When rhombohedral AsNa₃Se₃ in R3c is calculated with r2SCAN meta-GGA, the volume is 25 Å³/atom.
We ran EAM (force field) on orthorhombic TaW₂ in Fmmm ((001) plane strained biaxially by +1.5%, remaining dimensions unchanged) and found that its energy relative to the unstrained cell is 13.63 meV/atom and its mean in-plane stress, positive in tension is 8.511 GPa.
We ran r2SCAN meta-GGA on trigonal AlGa₂N₃ in P-3m1 (fixed AlSc₂N₃ cell) and found that its theoretical smallest direct gap is 2.142 eV. As measured, AlGa2N3 (alloy, P63mc) has a band gap of 4.09 eV (film, photoluminescence peak).
When ZrSiO4 in I41/amd (-0.75% uniaxial strain along [001]) is calculated with WC (remark: doubtful: the differences between the cells may be largely numerical noise or rounding), the hole mass (harmonic mean over directions) is 2.181 m_e.
When ScIn2GaO6 in R3 (-2% biaxial strain in the (0001) plane) is calculated with WC, the theoretical band gap is 2.2 eV.
When In2O3 in C2/m is calculated with r2SCAN meta-GGA, the energy relative to the Ia-3 structure is 98.80 meV/atom.
We ran CHGNet 0.3.0 (machine-learned potential) on Ba2Ti2Co2As4O in I4/mmm (+1.2% biaxial strain in the (001) plane) and found that its energy relative to the unstrained cell is 1.260 meV/atom and its mean in-plane stress, positive in tension is 0.871 GPa.
We ran PBE+D3(BJ) on tetragonal HIKLi in P4mm ((100) plane strained biaxially by +3%, remaining dimensions unchanged) and found that its energy relative to the unstrained cell is 7.033 meV/atom and its mean in-plane stress, positive in tension is 1.326 GPa.